First-principles data

Crystal; Space group; System; Method; Remark; Result; observed
cubic Mo₂NbTi; Fm-3m; -; PBEsol; doubtful; DOS within ~0.2 eV of EF 1.091 states/eV per atom; -
orthorhombic B₂NP; Amm2; -1.5% axial strain in the [100] direction; PET-MAD-S 1.6+D3(BJ) (machine-learned potential); -; volume per atom 10.4 Å3/atom; -
tetragonal BrHSr; P4/nmm; -; PBEsol; -; K0 38 GPa; -
Ni3Sn2Te2; R-3m; -; r2SCAN; -; formation energy from the elements -0.04 eV per atom; -
K2PtBr4; P4/mmm; -2% biaxial strain in the (001) plane; r2SCAN; doubtful; mh* (harmonic average over directions) 3.396 mₑ; -
TaNbN; P3m1; -; r2SCAN; -; "elastic stiffness coefficient c13 219.8 GPa; elastic stiffness coefficient c33 421.2 GPa; elastic stiffness coefficient c44 111.5 GPa; unscreened plasma energy averaged over polarisation directions 6.008 eV; ab-plane unscreened plasma frequency 5.536 eV; unscreened plasma frequency along c 6.855 eV"; -
hcp La; P6₃/mmc; -; optB88-vdW; -; volume per atom 38.8 Å3/atom; La (Fm-3m): volume = 37.03 Å³/atom (diffraction)
rhombohedral CY₂; R-3m; +1.5% axial strain in the [0001] direction; PET-OMat-S (machine-learned potential); -; "E_strain 1.205 meV per atom; uniaxial stress (tension positive) 1.079 GPa"; -
cubic Mg₃PbS₄; Pm-3m; -; PW91; -; DOS within ~0.4 eV of EF 0.033 states/eV per atom; -
tetragonal CuKNa₂O₂; I4mm; under 8 GPa; LDA; doubtful; mh* (harmonic average over directions) 2.194 mₑ; -
rhombohedral Se₃Te; R-3c; -; PBEsol; -; volume per atom 23.6 Å3/atom; -
tetragonal AlN₃Sc₂; I4/mmm; -; PET-OMAD-S (machine-learned potential); -; volume per atom 10.3 Å3/atom; -
AlB2-type B₂Nb; P6/mmm; +1% axial strain in the [0001] direction; PBEsol; -; "product of resistivity and electron mean free path in the ab plane 5.965 10⁻¹⁶ Ω m²; ρ0 × λ (∥ c) 6.000 10⁻¹⁶ Ω m²; E_strain 1.040 meV per atom; uniaxial stress (tension positive) 3.760 GPa"; -
cubic ClH₃Na₄; Pm-3m; -; PBEsol; -; total (electronic + ionic) dielectric constant 27.9; -
bcc Ta; -; (001) plane strained biaxially by +1%; PET-MAD-S 1.6 (machine-learned potential); -; volume per atom 18.2 Å3/atom; unstrained Ta (Im-3m): volume = 18.06 Å³/atom (diffraction)
trigonal Al₃Pt₂; P-3m1; +3% biaxial strain parallel to (0001), zero out-of-plane strain; PBE; -; DOS within ~0.2 eV of EF 0.187 states/eV per atom; -
perovskite F₃KZn; -; -; LDA; -; lowest optical-branch frequency at the BZ center (negative for an imaginary mode) 128.9 1/cm; -
fcc Ir; -; -; r2SCAN; -; "elastic stiffness coefficient c44 281.6 GPa; unscreened plasma energy averaged over polarisation directions 10.80 eV; ⟨ρλ⟩ (orientational average) 3.717 10⁻¹⁶ Ω m²; polycrystalline Poisson's ratio ν (Hill average) 0.235; polycrystalline longitudinal elastic wave velocity vl 5.592 km/s; S-wave velocity of the polycrystalline material 3.293 km/s"; "C44 = 256 GPa (fcc, 298 K), Poisson's ratio = 0.26, longitudinal speed of sound = 5380 m/s, or 5.38 km/s (fcc, 293 K), transverse speed of sound = 3.145 km/s (298 K, quasi-isotropic); Ir (Fm-3m): product of resistivity and mean free path = 3.8 10⁻¹⁶ Ω m² (film, 295 K, by Fuchs' model, Fuchs-Sondheimer fit of resistivity against thickness)"
PbZnS2; P-4m2; -; BLYP; -; "mh* (harmonic average over directions) 0.670 mₑ; elastic stiffness coefficient c11 56.07 GPa; elastic stiffness coefficient c12 25.97 GPa; elastic stiffness coefficient c13 38.29 GPa; elastic stiffness coefficient c33 69.03 GPa"; -
rhombohedral CHf₂O; R3m; lattice parameters set to Hf₂CN values; r²SCAN+D3(BJ)-ATM; -; calculated VBM–CBM gap 0.00 eV; -
tetragonal CSiVZr; P4/mmm; lattice parameters set to HfZrCSi values; PBE; -; "DOS within ~0.2 eV of EF 0.723 states/eV per atom; average electron speed at the Fermi level 2.840 10⁵ m/s; highest spin magnetic moment among all atomic sites 0.000 μ_B; spin polarisation of the electronic states near the Fermi level 19.86 %"; -
tetragonal CoTi₃; P4/mmm; -; PBEsol; without LO-TO splitting; maximum zone-center phonon frequency (no LO-TO splitting) 272 1/cm; -
tetragonal ordered AlAs₀.₅P₀.₅; P-4m2; -; PBEsol; doubtful; c-axis lattice thermal conductivity at room temperature 43.74 W/mK; -
zinc-blende BeS; F-43m; at 9 GPa; HSE06@PBE; -; calculated direct band gap 6.831 eV; -